{"compound": "Ti3InN", "space_group": "Pm-3m", "method": "r2SCAN", "density [g/cm³]": 6.13, "energy above competing phases [meV/atom]": 28, "cohesive energy [eV/atom]": 5.22, "states at Fermi level [per eV per atom]": 0.43, "lab value": "density 6.15 g/cm³ (cubic, X-ray density)"}
{"compound": "MnPtAl", "space_group": "P6₃/mmc", "method": "PBE", "largest atomic moment [μB]": 3.46, "magnetisation [T]": 0.00, "size of the spin polarisation at Fermi level [%]": 0.0, "lead of parallel spins over the best other order [meV per magnetic atom]": -45}
{"compound": "K₂Mn₂CrS₄", "space_group": "Ibam", "method": "r2SCAN+rVV10", "largest atomic moment [μB]": 3.86, "magnetisation [T]": 0.00, "lead of parallel spins over the best other order [meV per magnetic atom]": -355.2}
{"compound": "metamunirite (NaVO₃)", "system": "ion: Na, by: vacancy, directions: 1", "method": "r2SCAN (on a learned potential's structures, which DFT didn't relax again where its forces were small, with any size correction from that potential's own relaxations)", "migration barrier for Na by vacancies [eV]": 0.31}
{"compound": "CsTl₄F₅", "space_group": "I4/mmm", "method": "r2SCAN", "net magnetic moment [μB/atom]": 0.00}
{"compound": "CaAuBi", "space_group": "P6₃mc", "method": "r2SCAN", "density [g/cm³]": 9.16, "energy above competing phases [meV/atom]": 33, "cohesive energy [eV/atom]": 3.38, "states at Fermi level [per eV per atom]": 0.07}
{"compound": "Pb₃O₄", "space_group": "C2/m", "method": "PET-MAD, harmonic (on a structure that the potential relaxed and DFT didn't)", "lowest optical phonon at Γ (negative if imaginary) by a learned potential [cm⁻¹]": 57, "highest phonon at Γ without the LO shift by a learned potential [cm⁻¹]": 507, "lowest phonon among the waves that double the cell (negative if imaginary) by a learned potential [cm⁻¹]": 21, "most imaginary phonon (negative, or 0 if there is none) by a learned potential [cm⁻¹]": 0, "top of the phonon spectrum by a learned potential [cm⁻¹]": 518, "mean phonon frequency by a learned potential [cm⁻¹]": 236, "lab value": "Pb3O4 (minium, P42/mbc): highest zone-centre phonon 548 cm⁻¹ (powder, 295 K, micro-Raman)"}
{"compound": "Fe6N", "space_group": "C2/m", "method": "r2SCAN", "net magnetic moment [μB/atom]": 2.30}
{"compound": "TlNiCl₃", "space_group": "R-3m", "method": "HSE06", "calculated least direct gap [eV]": 3.92}
{"compound": "Mn₅Fe₂O₄S₄", "space_group": "I-4m2", "method": "r2SCAN", "formation energy [eV/atom]": -1.27}
{"compound": "Al₄V₂O₁₁", "space_group": "P321", "method": "r2SCAN+U", "net magnetic moment [μB/atom]": 0.00}
{"compound": "Fe₃Zn", "space_group": "P6₃/mmc", "method": "r2SCAN", "largest atomic moment [μB]": 2.74, "magnetisation [T]": 1.86, "size of the spin polarisation at Fermi level [%]": 68, "lead of parallel spins over the best other order [meV per magnetic atom]": 58.7}
{"compound": "BaSbO2(OH)3", "space_group": "P-1", "method": "r2SCAN+rVV10", "volume [Å³/atom]": 11.2}
{"compound": "TiMnB", "space_group": "Pnma", "method": "r2SCAN", "net magnetic moment [μB/atom]": 0.00}
{"compound": "Ag2PS3", "space_group": "P-1", "method": "PET-MAD, harmonic (on a structure that the potential relaxed and DFT didn't)", "lowest optical phonon at Γ (negative if imaginary) by a learned potential [cm⁻¹]": 28, "highest phonon at Γ without the LO shift by a learned potential [cm⁻¹]": 554, "lowest phonon among the waves that double the cell (negative if imaginary) by a learned potential [cm⁻¹]": 17, "most imaginary phonon (negative, or 0 if there is none) by a learned potential [cm⁻¹]": 0, "top of the phonon spectrum by a learned potential [cm⁻¹]": 575, "mean phonon frequency by a learned potential [cm⁻¹]": 205}
{"compound": "Re3SiAs6", "space_group": "I4/mmm", "method": "HSE06", "calculated band gap [eV]": 0.54}